Calculated properties

With GW (G0W0 from LDA), we obtain for 3C-SiC [F-43m] (+1.5% shear strain between [001] and [110]) a computed E_g^dir of 5.586 eV. Measurements on unstrained SiC (3C, F-43m) find a smallest direct gap of 6.0 eV (298 K).
Calculations on monoclinic ZrO2 [P21/c] with LDA yield a computed E_g^dir of 3.618 eV. As measured, it has a smallest direct gap of 5.3 eV (monoclinic, electron energy loss spectroscopy).